{"formula": "TiMoN2", "sg": "P63/mmc, hexagonal", "case": "Mo-site W (WMo), 1 in 8", "xc": "DFT-LDA", "remark": "doubtful: it includes the strain energy of another functional's geometry", "substitution energy [eV]": 0.24}
{"formula": "Hf2TiGeO8", "sg": "P2, monoclinic", "xc": "optB88-vdW", "cell volume per atom [Å3/atom]": 12.8}
{"formula": "TaSnS4", "sg": "P-3m1, trigonal", "case": "neutral Sn vacancy (VSn), 24-atom cell, from the pure elements", "xc": "r²SCAN+D3(BJ)", "E_f [eV]": 5.72}
{"formula": "InCu7O4", "sg": "C2/m, monoclinic", "case": "neutral O vacancy (VO) (3-fold site), 24-atom cell, from the pure elements", "xc": "r2SCAN meta-GGA", "E_f [eV]": 2.52}
{"formula": "alpha-PbO2-type germanium dioxide", "xc": "DFT (PBE)", "cell volume per atom [Å3/atom]": 9.5, "experimental value": "GeO2 (P42/mnm): volume = 9.22 Å³/atom (diffraction)"}
{"formula": "Sn2SSe", "sg": "R-3m", "xc": "DFT (PBE)", "cell volume per atom [Å3/atom]": 26.2}
{"formula": "W2MoGe2Si4", "sg": "Fmm2", "xc": "r²SCAN+rVV10", "density of states N(E) averaged over approximately EF ± 0.2 eV [states/eV per atom]": 0.075}
{"formula": "NiPd2Co", "sg": "P-6m2, hexagonal", "xc": "PET-OMat-S (machine-learned potential)", "cell volume per atom [Å3/atom]": 13.3}
{"formula": "HfWO4", "sg": "Cmmm, orthorhombic", "case": "(010) facet, 3.5 Å film", "xc": "r2SCAN meta-GGA", "workfunction [eV]": 4.79}
{"formula": "Sn2Si3Ge5", "sg": "I-4m2, tetragonal", "case": "neutral Sn vacancy (VSn), 30-atom cell, from the pure elements", "xc": "DFT (PBEsol)", "E_f [eV]": 2.11}
{"formula": "IrPtSi2", "sg": "P21/m, monoclinic", "case": "(010) facet, 5.3 Å film", "xc": "DFT (PBEsol)", "calculated bandgap [eV]": 0.00}
{"formula": "CsPbI2Br perovskite", "sg": "P4/mmm, tetragonal", "xc": "PET-OMAD-S+D3(BJ) (machine-learned potential)", "remark": "doubtful: the cell and its end members may not have kept one structure", "alloy formation enthalpy from the Pm-3m parent compounds CsPbBr3 and CsPbI3 [meV per atom]": 0.521}
{"formula": "Mg3Cd2O5", "sg": "Immm, orthorhombic", "xc": "DFT (PBEsol)", "cell volume per atom [Å3/atom]": 10.9}
{"formula": "Ge2N2O", "sg": "Cmc21, orthorhombic", "xc": "DFT (PBEsol)", "unit cell dimension a [Å]": 9.344, "lattice parameter b [Å]": 5.783, "unit-cell edge length c [Å]": 5.127, "calculated density [g/cm³]": 4.539, "mean NN distance [Å]": 1.790, "shortest interatomic distance [Å]": 1.766, "experimental value": "a = 9.312, b = 5.755, c = 5.105 Å (time-of-flight neutron diffraction, on the paper's own axes)"}
{"formula": "ScAl2InN4", "sg": "Cmmm, orthorhombic", "xc": "DFT (PBE)", "remark": "doubtful", "reciprocal of the direction-averaged inverse hole effective mass [mₑ]": 0.514}
{"formula": "Pb6S3Se2Te", "sg": "C2/m, monoclinic", "case": "(100) facet, 12.8 Å film", "xc": "PET-MAD-S 1.6 (machine-learned potential)", "surface energy γ [J m⁻²]": 0.30}
{"formula": "PdTe2", "sg": "P-3m1", "case": "(11-20) surface, 4.0 Å film", "xc": "DFT (PBEsol)", "calculated bandgap [eV]": 0.00, "experimental value": "bulk PdTe2 (P-3m1): band gap = 0 eV (a metal, no gap)"}
{"formula": "hexagonal gadolinium oxide", "sg": "P-3m1, trigonal", "case": "(0001) facet, 5.8 Å film", "xc": "SevenNet-0 (machine-learned potential)", "surface energy γ [J m⁻²]": 0.77}
{"formula": "Cu4InGa3O8", "sg": "C2/m, monoclinic", "xc": "DFT-LDA", "unit cell dimension a [Å]": 23.21, "lattice parameter b [Å]": 3.012, "unit-cell edge length c [Å]": 5.253}
{"formula": "CdHgSe2", "sg": "P3m1", "xc": "DFT (PBE)", "unit cell dimension a [Å]": 4.411, "unit-cell edge length c [Å]": 7.200, "calculated density [g/cm³]": 6.445, "mean NN distance [Å]": 2.697, "shortest interatomic distance [Å]": 2.691}
{"formula": "Sc2InAl2N5", "sg": "C2/m, monoclinic", "xc": "DFT (PBEsol)", "B0 [GPa]": 210}
{"formula": "Zn3In2S6", "sg": "P3m1", "xc": "HSE06 hybrid DFT", "calculated largest energy gap near the Fermi level [eV]": 0.825, "calculated energy gap between occupied and unoccupied states [eV]": 0.825, "experimental value": "optical gap = 2.74 eV (extrapolated as for an indirect gap, at room temperature, by diffuse reflectance, on a powder)"}
{"formula": "GaAlO3", "sg": "R-3, rhombohedral", "case": "(0001) facet, 13.3 Å film", "xc": "DFT (PBEsol)", "conduction band minimum below the vacuum level [eV]": 2.90}
{"formula": "TiO2 (titanium dioxide)", "sg": "Pnma, orthorhombic", "xc": "DFT (PBE)", "unit cell dimension a [Å]": 5.986, "lattice parameter b [Å]": 3.776, "unit-cell edge length c [Å]": 9.061}
{"formula": "tetrataenite (NiFe)", "case": "Ni-site Pt (PtNi), under +0.75% of biaxial strain in the (001) plane, 25% Pt", "xc": "DFT (PBE)", "density of states N(E) averaged over approximately EF ± 0.4 eV [states/eV per atom]": 0.728, "spin polarisation near the Fermi level [%]": -36.33, "net μ_spin per cell [μB]": 12.87, "largest on-site spin moment [μB]": 2.699}
{"formula": "Hf2Al3", "sg": "Fdd2, orthorhombic", "case": "(100) facet, 4.7 Å film", "xc": "DFT (PBEsol)", "surface energy γ [J m⁻²]": 1.88}
{"formula": "Ta2NbGe6", "sg": "C222, orthorhombic", "xc": "DFT-LDA", "remark": "doubtful: it includes the strain energy of another functional's geometry", "formation enthalpy [eV atom⁻¹]": -0.36}
{"formula": "CoCu2Ti", "sg": "P4mm, tetragonal", "xc": "DFT (PBEsol)", "unit cell dimension a [Å]": 3.038, "unit-cell edge length c [Å]": 5.248, "calculated density [g/cm³]": 8.020, "mean NN distance [Å]": 2.449, "shortest interatomic distance [Å]": 2.445}
{"formula": "MgSiN2 (magnesium silicon nitride)", "sg": "P3m1, trigonal", "xc": "DFT (PBEsol)", "cell volume per atom [Å3/atom]": 10.9}
{"formula": "CoNi2", "sg": "P-3m1, trigonal", "case": "(0001) facet, 12.0 Å film", "xc": "PET-OMat-S (machine-learned potential)", "surface energy γ [J m⁻²]": 1.89}
{"formula": "WN", "sg": "P63/mmc", "case": "neutral N vacancy, 32-atom cell, N-rich", "xc": "PET-OMAD-S (machine-learned potential)", "E_f [eV]": 1.12}
{"formula": "Ti2PtNiSi2", "sg": "Pmn21, orthorhombic", "case": "Pt-site Pd (PdPt), 1 in 4", "xc": "DFT (PBEsol)", "substitution energy [eV]": 0.53}